RuCo2Al3 (P4/mmm, No. 123); MS-PBEl; volume: 12.1 Å³/atom
LaTi3 (P-6m2, No. 187); HSEsol; volume: 20.1 Å³/atom
C5N4 (R3c, No. 161), at 2 GPa; HSE06+D3; volume: 12.9 Å³/atom
Ga2Se3 (I41md), -1.2% biaxial strain in the (001) plane; PET-OMAD-S (machine-learned potential); volume: 27.1 Å³/atom; vs experiment: unstrained Ga2Se3 (Cc): volume = 24.56 Å³/atom (diffraction)